When ε-tantalum nitride in P-62m, #189 (P = 9 GPa) is calculated with PBE, the DOS near E_F (about ±0.2 eV) is 0.088 states/eV per atom.

When rhombohedral AsAlNSb in R3m, #160 (using the InAlNSb cell parameters) is calculated with r2SCAN+SOC, the DOS near E_F (about ±0.2 eV) is 0.425 states/eV per atom.

We ran PBE on GaSbBP3 in P3m1 and found that its DOS near E_F (about ±0.2 eV) is 0.295 states/eV per atom.

We ran PBE+rVV10L on B2 TiRu in Pm-3m (-0.5% biaxial strain in the (001) plane) and found that its DOS near E_F (about ±0.2 eV) is 0.271 states/eV per atom, its average electron speed at the Fermi level is 6.474 10⁵ m/s, its unscreened plasma energy averaged over polarisation directions is 4.837 eV, its Drude ħω_p (ab-plane component) is 4.871 eV, its c-axis Drude plasma frequency is 4.771 eV and its product of resistivity and electron mean free path, averaged over directions is 15.03 10⁻¹⁶ Ω m².

When hexagonal SnAgAu₂ in P-6m2, #187 is calculated with r2SCAN, the DOS near E_F (about ±0.2 eV) is 0.455 states/eV per atom and the average electron speed at the Fermi level is 8.434 10⁵ m/s.

When rock-salt ScS in Fm-3m is calculated with LDA, the DOS near E_F (about ±0.2 eV) is 0.492 states/eV per atom, the average electron speed at the Fermi level is 7.621 10⁵ m/s, the G_Hill is 64.45 GPa, the VRH Young's modulus is 163.8 GPa, the stiffness matrix element C11 is 296.6 GPa and the stiffness matrix element C12 is 30.06 GPa.

We ran optB88-vdW on inverse perovskite AlSc₃C (remark: doubtful) and found that its DOS near E_F (about ±0.2 eV) is 0.189 states/eV per atom.

We ran LAK on orthorhombic triniobium aluminide in Immm, #71 (using the Mo₃Al cell parameters) and found that its DOS near E_F (about ±0.2 eV) is 0.894 states/eV per atom and its average electron speed at the Fermi level is 3.673 10⁵ m/s.

We ran r2SCAN on rhombohedral VZrC₂ in R3m, #160 and found that its DOS near E_F (about ±0.2 eV) is 0.556 states/eV per atom and its average electron speed at the Fermi level is 2.845 10⁵ m/s.

When Ti in Fm-3m (at 8 GPa) is calculated with PBE, the DOS near E_F (about ±0.2 eV) is 1.597 states/eV per atom, the average electron speed at the Fermi level is 3.668 10⁵ m/s, the unscreened plasma energy averaged over polarisation directions is 6.202 eV and the product of resistivity and electron mean free path, averaged over directions is 5.121 10⁻¹⁶ Ω m². In experiments on Ti (P63/mmc) at ambient pressure, the plasma energy is 2.52 eV (Drude fit by eye to infrared optical constants).

When bcc rubidium is calculated with PBEsol, the DOS near E_F (about ±0.2 eV) is 0.892 states/eV per atom, the average electron speed at the Fermi level is 7.290 10⁵ m/s, the stiffness matrix element C11 is 3.20 GPa, the stiffness matrix element C12 is 2.87 GPa and the stiffness matrix element C44 is 2.25 GPa. Experimentally, it has a C11 of 2.96 GPa (single crystal, 298 K), a C12 of 2.44 GPa (single crystal, 298 K) and a C44 of 1.7 GPa (bcc, 298 K).

We ran PBEsol on rhombohedral MoTiC in R3m, #160 (using the WMoC cell parameters) and found that its DOS near E_F (about ±0.2 eV) is 0.720 states/eV per atom and its average electron speed at the Fermi level is 2.628 10⁵ m/s.

When copper (+1.5% (001) biaxial strain) is calculated with PBE, the DOS near E_F (about ±0.2 eV) is 0.305 states/eV per atom, the average electron speed at the Fermi level is 10.89 10⁵ m/s, the unscreened plasma energy averaged over polarisation directions is 8.906 eV, the Drude ħω_p (ab-plane component) is 8.916 eV, the c-axis Drude plasma frequency is 8.886 eV and the product of resistivity and electron mean free path, averaged over directions is 6.822 10⁻¹⁶ Ω m². When unstrained Cu (Fm-3m) is measured, the plasma energy is 9.3 eV (bulk), the plasma energy is 8.76 eV (Drude fit to optical data) and the plasma energy is 8.88 eV (Drude fit to measured dielectric function).

When molybdenum (P = 7.5 GPa) is calculated with r2SCAN, the DOS near E_F (about ±0.2 eV) is 0.559 states/eV per atom and the average electron speed at the Fermi level is 8.453 10⁵ m/s.

We ran WC on orthorhombic MoTaN₂ in Imm2, #44 and found that its DOS near E_F (about ±0.2 eV) is 0.341 states/eV per atom and its average electron speed at the Fermi level is 5.066 10⁵ m/s.

We ran PBEsol on tetragonal AlIn₂N₂As in I-4m2, #119 and found that its DOS near E_F (about ±0.2 eV) is 0.121 states/eV per atom, its G_Hill is 29.03 GPa, its VRH Young's modulus is 80.07 GPa, its stiffness matrix element C11 is 165.6 GPa, its stiffness matrix element C12 is 93.49 GPa and its stiffness matrix element C13 is 97.34 GPa.

We ran PBE on cubic In₂Bi in Fm-3m, #225 (using the AuIn₂ cell parameters) (remark: doubtful) and found that its DOS near E_F (about ±0.2 eV) is 0.556 states/eV per atom.

When cubic Laves phase Ni₂Y is calculated with LDA, the DOS near E_F (about ±0.2 eV) is 0.480 states/eV per atom, the G_Hill is 57.26 GPa, the VRH Young's modulus is 152.1 GPa, the stiffness matrix element C11 is 206.0 GPa, the stiffness matrix element C12 is 117.9 GPa and the stiffness matrix element C44 is 68.27 GPa.

When β-tin is calculated with PBEsol, the DOS near E_F (about ±0.2 eV) is 0.471 states/eV per atom, the average electron speed at the Fermi level is 12.85 10⁵ m/s, the unscreened plasma energy averaged over polarisation directions is 9.186 eV, the Drude ħω_p (ab-plane component) is 9.484 eV, the c-axis Drude plasma frequency is 8.560 eV and the product of resistivity and electron mean free path, averaged over directions is 8.215 10⁻¹⁶ Ω m².

We ran LDA+SOC on tetragonal Ru₃TaTi₂ in P4/mmm, #123 (remark: doubtful) and found that its DOS near E_F (about ±0.2 eV) is 0.552 states/eV per atom.

We ran PBEsol on tetragonal Nb₂TiCN₂ in I4/mmm, #139 and found that its DOS near E_F (about ±0.2 eV) is 0.379 states/eV per atom, its G_Hill is 165.6 GPa, its VRH Young's modulus is 418.5 GPa, its stiffness matrix element C11 is 541.2 GPa, its stiffness matrix element C12 is 292.8 GPa and its stiffness matrix element C13 is 124.5 GPa.

We ran AM05 on hcp cadmium and found that its DOS near E_F (about ±0.2 eV) is 0.278 states/eV per atom.

We ran r2SCAN on tetragonal W₂TiTa in P4/mmm, #123 and found that its DOS near E_F (about ±0.2 eV) is 1.186 states/eV per atom, its average electron speed at the Fermi level is 4.925 10⁵ m/s, its G_Hill is 64.80 GPa, its VRH Young's modulus is 177.6 GPa, its stiffness matrix element C11 is 315.3 GPa and its stiffness matrix element C12 is 178.4 GPa.

We ran PBEsol on aluminum and found that its DOS near E_F (about ±0.2 eV) is 0.384 states/eV per atom, its average electron speed at the Fermi level is 14.90 10⁵ m/s, its G_Hill is 35.23 GPa, its VRH Young's modulus is 92.56 GPa, its stiffness matrix element C11 is 122.3 GPa and its stiffness matrix element C12 is 63.01 GPa. Experimentally, it has a shear modulus of 25 GPa (fcc, 298 K), a Young's modulus of 70 GPa (bulk), a C11 of 108 GPa (fcc) and a C12 of 61 GPa (fcc, single crystal).

When hexagonal scandium diboride in P6/mmm, #191 (using the YB₂ cell parameters) is calculated with LDA, the DOS near E_F (about ±0.2 eV) is 0.370 states/eV per atom, the average electron speed at the Fermi level is 5.488 10⁵ m/s, the G_Hill is 131.8 GPa, the VRH Young's modulus is 270.5 GPa, the stiffness matrix element C11 is 334.6 GPa and the stiffness matrix element C12 is 7.20 GPa. Experiment gives unstrained ScB2 (P6/mmm) a Young's modulus of 480 GPa (experiment quoted from Levchenko et al.).

When hcp Ru in P63/mmc (at 4.5 GPa) is calculated with SCAN, the DOS near E_F (about ±0.2 eV) is 0.711 states/eV per atom and the average electron speed at the Fermi level is 7.340 10⁵ m/s.

We ran LDA on D022 niobium trialuminide (P = 10 GPa) (remark: doubtful) and found that its DOS near E_F (about ±0.2 eV) is 0.121 states/eV per atom.

We ran PW91 on B2 OsTi and found that its DOS near E_F (about ±0.2 eV) is 0.215 states/eV per atom, its unscreened plasma energy averaged over polarisation directions is 4.693 eV and its product of resistivity and electron mean free path, averaged over directions is 17.89 10⁻¹⁶ Ω m².

When trigonal Al₃Cu₂ in P-3m1, #164 (-2% (0001) biaxial strain) is calculated with PBEsol, the DOS near E_F (about ±0.2 eV) is 0.236 states/eV per atom, the unscreened plasma energy averaged over polarisation directions is 6.339 eV, the Drude ħω_p (ab-plane component) is 6.552 eV, the c-axis Drude plasma frequency is 5.889 eV, the product of resistivity and electron mean free path, averaged over directions is 12.86 10⁻¹⁶ Ω m² and the in-plane ρλ product is 12.17 10⁻¹⁶ Ω m².

We ran PBEsol on RhAgCu2 in P4/mmm (on the lattice of NiAgCu2) and found that its DOS near E_F (about ±0.2 eV) is 0.706 states/eV per atom, its average electron speed at the Fermi level is 3.854 10⁵ m/s, its unscreened plasma energy averaged over polarisation directions is 5.359 eV, its Drude ħω_p (ab-plane component) is 5.524 eV, its c-axis Drude plasma frequency is 5.013 eV and its product of resistivity and electron mean free path, averaged over directions is 8.085 10⁻¹⁶ Ω m².

We ran PBE on CsCl-type ruthenium monosilicide (remark: doubtful) and found that its DOS near E_F (about ±0.2 eV) is 0.140 states/eV per atom.

When silver is calculated with SCC-DFTB (tight binding), the DOS near E_F (about ±0.2 eV) is 0.337 states/eV per atom and the average electron speed at the Fermi level is 11.67 10⁵ m/s.